Simulation summary

As measured, Hf0.5Zr0.5O2 (orthorhombic Pca2_1 (ferroelectric), Pca21) has a static permittivity of 32 (film, 10 nm, 300 K, capacitance-electric field measurement). We ran DFT-PBE on HfZrO4 [P-4m2] (-0.75% biaxial strain in the (001) plane) and found that its ε(0) is 80.